CuAu-ordered Ga2SbAs [P-4m2] by r²SCAN+rVV10, at 300 K with vibrations -> V(300 K) from r2SCAN with phonon contributions 25.58 Å³ per atom
C5Ta2Ti4 [C2/m] by r²SCAN, at 300 K with vibrations -> V(300 K) from r2SCAN with phonon contributions 11.55 Å³ per atom
AsGeW [C2/m] by r²SCAN, at 300 K with vibrations -> V(300 K) from r2SCAN with phonon contributions 16.99 Å³ per atom
CaGa2Ni3 [P6/mmm] by r²SCAN+rVV10, at 300 K with vibrations -> V(300 K) from r2SCAN with phonon contributions 14.81 Å³ per atom
Gd2O4Sr [Pnma] by r²SCAN, at 300 K with vibrations -> V(300 K) from r2SCAN with phonon contributions 15.33 Å³ per atom; vs measured: volume 15.12 Å³/atom (diffraction)
nickel orthotitanate [Fd-3m] by r²SCAN, at 300 K with vibrations -> V(300 K) from r2SCAN with phonon contributions 10.38 Å³ per atom
melilite-type Ge2O7Sr2Zn by r²SCAN, at 300 K with vibrations -> V(300 K) from r2SCAN with phonon contributions 14.96 Å³ per atom; vs measured: volume 14.84 Å³/atom (diffraction)
MgN5Ti4 [I4/m] by r²SCAN, at 300 K with vibrations -> V(300 K) from r2SCAN with phonon contributions 9.61 Å³ per atom